Computed values

r2SCAN+D3(BJ) gives a Ga substitutional on Ti (Ga_Ti) in TiS3 (P21/m) (site fraction 1/8) a unit cell dimension a of 5.015 Å, a length of lattice vector b of 3.435 Å, a c-axis length of 8.864 Å, a mean dopant-site bond length (CN = 8) of 2.712 Å and a relative change in mean atomic volume of 2.719 %.

r2SCAN gives Br substituting for Se (next to 2 Mo and 1 Sn) in a sheet of SnMoSe4 (1 in 24) (remark: doubtful: the result may have an error that comes from the set-up or the analysis) a mean dopant-site bond length (CN = 3) of 2.859 Å.

HSE06 gives a (100)-oriented GdNiO3 surface (Pnma) (slab thickness = 5.5 Å) an electron affinity of 5.25 eV.

PBEsol+DMFT gives a neutral Hf vacancy (site 1 of 3) in Hf5CrN6 (P2/m) (24-atom cell) a largest paramagnetic-state d-shell local moment at long times of 2.263 μB and a highest instantaneous on-site magnetic moment of the d electrons of 2.636 μB.

HSE06 gives parkerite-type Rh3Bi2Se2 an electronic density of states near the Fermi level (within about 0.4 eV) of 0.257 states/eV per atom.

PBEsol gives YScAgCu (F-43m) an incompressibility of 85 GPa.

LAK gives a neutral Ag-on-Pt antisite in PtPd2Ag3 (P-3m1) (36-atom cell) an electronic density of states near the Fermi level (within about 0.4 eV) of 0.515 states/eV per atom.

PBEsol gives a neutral O vacancy (V_O) in CaGd2O4 (Fd-3m) (28 atoms per supercell) a calculated largest E_g near the Fermi energy of 2.130 eV and a calculated E_gap (HOMO-LUMO) of 0.523 eV.

r2SCAN gives a (010)-oriented LaY2RhPd2Sn3 surface (Amm2) (slab thickness = 19.4 Å) a WF of 3.23 eV.

LDA predicts that Mg2In7 (P-31m) (remark: doubtful: the k-mesh, or the interpolation on it, may be too coarse) has an electronic density of states near the Fermi level (within about 0.2 eV) of 0.295 states/eV per atom.

rev-vdW-DF2 predicts that Se substituting for B (5-fold site) in MgB4 (Pnma) (1 in 32) has a calculated largest E_g near the Fermi energy of 0.475 eV and a calculated E_gap (HOMO-LUMO) of 0.000 eV.

r2SCAN gives a Ni substitutional on Mg (Ni_Mg) in Mg2C3 (Pnnm) (12.5% Ni-doped) a unit cell dimension a of 5.198 Å, a length of lattice vector b of 6.427 Å, a c-axis length of 3.653 Å, a mean dopant-site bond length (CN = 5) of 2.181 Å and a relative change in mean atomic volume of -2.181 %.

PET-MAD-S 1.6 (machine-learned potential) gives GaB2P2Sb (P3m1) a lowest ω_opt(Γ) (< 0 if imaginary) of 88.83 cm-1.

BEEF-vdW predicts that NiBiF5 (C2/c) (remark: not the ground state) has a highest spin moment of any atom of 1.705 μB.

PET-MAD-S 1.6 (machine-learned potential) predicts that a Be substitutional on Al (Be_Al) (next to 4 As) in Al3As2Sb (Pmn21) (site fraction 1/12) has an energy of substitution of 1.00 eV.

rigid-ion Morse (force field) predicts that ZnSiO3 (R3c) has a volume of 8.9 Å3/atom. Experimentally, ZnSiO3 (C2/c) has a volume of 11.05 Å³/atom (diffraction).

BEEF-vdW predicts that the (10-11) surface of Pt2CuIn4 (R-3m) (7.4 Å film) (remark: doubtful: it includes the strain energy of another functional's geometry) has a surface formation energy of 0.67 J/m^2.

MS1 predicts that a sheet of PdF4 (Cmce) (2 layers) has an electronic density of states near the Fermi level (within about 0.2 eV) of 0.373 states/eV per atom.

r2SCAN predicts that the (11-20) surface of RbCrSe2 (P-3m1) (5.7 Å film) has an electron affinity of 3.57 eV.

HSE06 predicts that a (11-20)-oriented TiCrC surface (R3m) (slab thickness = 7.4 Å) (remark: doubtful: it includes the strain energy of another functional's geometry) has a surface formation energy of 2.87 J/m^2.

HSE06 gives a K substitutional on Ba (K_Ba) in BaAg6P2 (P4/mmm) (site fraction 1/4) an electronic density of states near the Fermi level (within about 0.4 eV) of 0.236 states/eV per atom.

r2SCAN gives a (100)-oriented BaSrPtO3 surface (C2/m) (slab thickness = 12.9 Å) an ionisation energy of 2.22 eV.

N12 gives neutral O at an interstitial site (O_i) in Mg2ZnIn8 (P4/mmm) (supercell size: 33 atoms, reference: pure elements) (remark: doubtful: it includes the strain energy of another functional's geometry) a defect formation enthalpy ΔH_f of -2.42 eV.

PBEsol predicts that TaWGe (P-62m) has a heat of formation of -0.19 eV per atom.